First-principles data

Crystal & Symmetry & System & Functional & Remark & Result & observed \\
\hline
Zr₂HfN₃ & C2/m, No. 12 & - & TPSS & - & density of states within about 0.4 eV of the Fermi level 0.323 states/eV per atom & - \\
AlCuF₄ & R3̄m, No. 166 & - & DFT (PBE) & doubtful: the gap is so narrow that the bands may be crossed or inverted & theoretical band gap 0.08 eV & - \\
BaSr2Nb3O9 & P4/mmm & +2.4% biaxial strain in the (110) plane, other dimensions held & DFT (PBE) & doubtful & energy relative to the unstrained cell 18.15 meV/atom & - \\
AlB₂N₃ & P3m1, No. 156 & - & rev-vdW-DF2 & doubtful: the cell's symmetry or starting geometry may have kept it from a lower structure & lattice constant a 2.621 Å; lattice constant c 17.67 Å; density 2.864 g/cm³; mean distance to the nearest neighbour 1.623 Å; shortest distance from N to its first shell of neighbours 1.513 Å; longest distance from N to its first shell of neighbours 1.846 Å & - \\
Ni₂Pd₂Rh₃ & R3m, No. 160 & - & DFT (PBE) & - & density 11.10 g/cm³; mean distance to the nearest neighbour 2.630 Å; lattice constant a 2.703 Å; lattice constant c 45.32 Å; mean distance from the Rh site to its 12 nearest neighbours 2.697 Å & - \\
In₄PO₄I & C2/m, No. 12 & - & DFT (PBEsol) & - & density of states within about 0.2 eV of the Fermi level 0.315 states/eV per atom & - \\
AlLiO₂ & R3m, No. 160 & under 4.5 GPa & SevenNet-0 (machine-learned potential) & - & volume 8.8 Å³/atom & AlLiO2 (P41212) at ambient pressure: volume = 10.43 Å³/atom (345 K, diffraction) \\
AlGa₂N₃ & Cm, No. 8 & uniaxially strained by -1.5% along [100] & DFT (PBE) & - & volume 11.4 Å³/atom & - \\
ordered Ge₀.₁₂₅Si₀.₈₇₅ & Pmm2, No. 25 & under 3 GPa & Tersoff (force field) & - & lowest optical phonon at the zone centre (negative if imaginary) 136.1 cm⁻¹ & - \\
Ge4SSe2Te & Pm & - & DFT (PBEsol) & doubtful: it includes the strain energy of another functional's geometry & formation energy -0.19 eV/atom & - \\
Ba2TiSnO6 & P4/mmm & - & DFT (PBEsol) & - & formation energy -2.74 eV/atom & - \\
NaPb & R-3m & - & RPBE & - & density of states within about 0.2 eV of the Fermi level 0.650 states/eV per atom; mean Fermi velocity 7.352 10⁵ m/s & - \\
Mo₂W & P3̄m1, No. 164 & - & r2SCAN meta-GGA & - & density of states within about 0.2 eV of the Fermi level 0.501 states/eV per atom & - \\
GeGa2S4 & I-4m2 & - & DFT (PBEsol) & - & density 4.424 g/cm³; mean distance to the nearest neighbour 2.402 Å; lattice constant a 5.104 Å; lattice constant c 9.807 Å; mean distance from the Ga site to its 6 nearest neighbours 2.497 Å & - \\
AgLi₅O₂S & P4/mmm, No. 123 & uniaxially strained by -1.5% along [100] & DFT (PBEsol) & - & lattice constant c 8.160 Å; density 2.986 g/cm³; mean distance to the nearest neighbour 2.003 Å; shortest distance from Li to its first shell of neighbours 1.893 Å; longest distance from Li to its first shell of neighbours 2.056 Å; mean transverse strain 0.251 % & - \\
AlPtZrHf & F4̄3m, No. 216 & - & PET-OMat-S (machine-learned potential) & - & lowest optical phonon at the zone centre (negative if imaginary) 82.89 cm⁻¹ & - \\